According to SCAN, lutetia (Lu2O3) (space group Ia-3) has a volume per atom of 13.8 Å^3/atom. As measured, it has a volume of 14.04 Å³/atom (diffraction).